First-principles data

tetragonal ordered Zn2AsI0.5Br0.5 (space group I-4, tetragonal), -1.6% isotropic strain within the (100) plane
functional: HSE06
calculated direct band gap: 2.209 eV

tetragonal ordered Cs0.5Rb0.5MgAs (space group P4mm, tetragonal)
functional: PBEsol
elastic stiffness constant C13: 12.62 GPa
elastic stiffness constant C33: 26.46 GPa
elastic stiffness constant C44: 10.91 GPa
VRH Poisson's ratio: 0.213
vL (polycrystal): 3.331 km/s
polycrystalline transverse sound velocity: 2.012 km/s

monoclinic K2AcScSe4 (space group P2/m, monoclinic)
functional: HSE06
calculated direct band gap: 2.659 eV

In5Ga2P5As2 (space group R3m), -1.5% biaxial strain in the (0001) plane
functional: HSE06
remark: without LO-TO splitting
highest phonon wavenumber at q = 0 (without LO–TO splitting): 377 cm-1

monoclinic Sr2SnSiGe (space group Pm, monoclinic)
functional: r2SCAN
cell parameter a: 3.963 Å
unit-cell edge length b: 4.678 Å
c: 7.728 Å
ρ_calc: 4.729 g/cm3
mean nearest-neighbor separation: 2.848 Å
angle β between the conventional lattice vectors a and c: 104.7 °

CoCu4In (space group F-43m)
functional: r2SCAN
remark: not the ground state
density of electronic states g(E) within roughly 0.2 eV on either side of the Fermi level: 0.468 states/eV per atom
spin polarization near EF: -14.05 %
highest spin moment of any atom: 1.993 μ_B

orthorhombic ordered Hf0.5Ti0.5Si (space group Pmn21, orthorhombic)
functional: LAK
density of electronic states g(E) within roughly 0.2 eV on either side of the Fermi level: 0.236 states/eV per atom

tetragonal V2MoPd (space group P4/mmm, tetragonal)
functional: HSE06
density of electronic states g(E) within roughly 0.2 eV on either side of the Fermi level: 0.889 states/eV per atom
⟨vF⟩: 3.461 10⁵ m/s
GH: 61.92 GPa
modulus of elasticity (Hill average): 170.0 GPa
elastic stiffness constant C11: 359.5 GPa
elastic stiffness constant C12: 179.1 GPa

ZrVN (space group P3m1)
functional: HSE06
elastic stiffness constant C13: 119.6 GPa
elastic stiffness constant C33: 406.6 GPa
elastic stiffness constant C44: 66.08 GPa
VRH Poisson's ratio: 0.321
vL (polycrystal): 7.023 km/s
polycrystalline transverse sound velocity: 3.605 km/s

tetragonal YAuZnAl2 (space group I4mm, tetragonal)
functional: PBEsol
E_form: -0.60 eV atom⁻¹

MnP-type PtGe, +1.5% isotropic strain within the (001) plane
functional: r2SCAN
mean atomic volume: 16.7 Å³ per atom
observed: unstrained PtGe (Pnma): volume = 16.08 Å³/atom (diffraction)

CuAlTe2 (space group Pm)
functional: PET-OMAD-S+D3(BJ) (machine-learned potential)
remark: doubtful; without LO-TO splitting
highest phonon wavenumber at q = 0 (without LO–TO splitting): 359 cm-1

PtCu2Al (space group F-43m)
functional: MACE-MPA-0 (machine-learned potential)
elastic stiffness constant C11: 145.5 GPa
elastic stiffness constant C12: 157.2 GPa
elastic stiffness constant C44: 84.15 GPa

Fr2MoCuI6 (space group Fm-3m), at 1.5 GPa
functional: r²SCAN+rVV10
remark: not the ground state
calculated band gap Eg: 0.63 eV

tetragonal ordered MgSn0.5Ge0.5As2 (space group I-4, tetragonal)
functional: LDA
calculated band gap Eg: 0.52 eV

rhombohedral RbO3Cl (space group R3m, rhombohedral)
functional: PBEsol
remark: without LO-TO splitting
highest phonon wavenumber at q = 0 (without LO–TO splitting): 899 cm-1

CrAl2Ga2 (space group Fmmm)
functional: r2SCAN
remark: doubtful: the cell and its end members may not have kept one structure
energy of mixing ΔE_mix (reference states: CrGa4 and CrAl4, both in space group Im-3m): -11.95 meV per atom

TiAlSi (space group P3212)
functional: PBEsol
density of electronic states g(E) within roughly 0.2 eV on either side of the Fermi level: 0.780 states/eV per atom

tetragonal ordered CaMgSn0.25Ge0.75 (space group I4mm, tetragonal)
functional: r2SCAN
remark: doubtful
electron band mass: 0.46 m0

Na2CdCl4 (space group Cmmm), on the lattice of Na2MgCl4
functional: r2SCAN
low-frequency dielectric constant: 5.2

Co2InGe2 (space group P-3m1)
functional: HSE06
mean atomic volume: 14.9 Å³ per atom

MgZn3S4 (space group Amm2)
functional: B3PW91
calculated band gap Eg: 3.92 eV
observed: Zn0.75Mg0.25S (alloy, P63mc): band gap = 3.95 eV (film, 300 K, optical transmission)

tetragonal MgAuZn2 (space group I4/mmm, tetragonal)
functional: SCAN
density of electronic states g(E) within roughly 0.2 eV on either side of the Fermi level: 0.156 states/eV per atom
⟨vF⟩: 12.19 10⁵ m/s

cubic Co2Si (space group Fm-3m, cubic)
functional: HSE06
E_form: 0.20 eV atom⁻¹
observed: Co2Si (Pnma): formation enthalpy = -114 kJ/mol (298 K)

tetragonal Sr2Ag (space group I4/mmm, tetragonal)
functional: r²SCAN+D4
mean atomic volume: 37.3 Å³ per atom

orthorhombic BaCa2O3 (space group Immm, orthorhombic), same cell size and shape as BaSr2O3
functional: PBEsol
minimum optical phonon frequency ω_min at the Γ point (imaginary modes negative): -155.2 cm-1

tetragonal Rb2AuH5 (space group I4mm, tetragonal)
functional: PBEsol
minimum optical phonon frequency ω_min at the Γ point (imaginary modes negative): 61.47 cm-1
average ε∞: 3.278
directionally averaged long-wavelength refractive index: 1.810

BN (space group Fmm2)
functional: rVV10
energy per atom referenced to the P63/mmc structure: 1.72 meV per atom

Co3PdC (space group Pm-3m)
functional: r2SCAN
minimum optical phonon frequency ω_min at the Γ point (imaginary modes negative): 137.8 cm-1

monoclinic BaCaNi (space group P21/m, monoclinic), uniaxial strain ε = +1% along [100]
functional: PBEsol
elastic strain energy: 0.198 meV per atom
applied uniaxial stress (σ > 0 for tension): 0.182 GPa

trigonal YScAlN3 (space group P3m1, trigonal)
functional: PET-OMAD-S (machine-learned potential)
GH: 117.5 GPa
modulus of elasticity (Hill average): 293.9 GPa
elastic stiffness constant C11: 363.1 GPa
elastic stiffness constant C12: 129.2 GPa
elastic stiffness constant C13: 91.46 GPa
elastic stiffness constant C33: 415.6 GPa

hexagonal LaPd2Al3 (space group P6/mmm, hexagonal)
functional: PBEsol
ab-plane electron-phonon resistivity at 300 K: 17.69 μΩ·cm
ρph(300 K) along c: 14.49 μΩ·cm
electron-phonon mass enhancement parameter λ: 0.442
300 K electron mean free path: 8.515 nm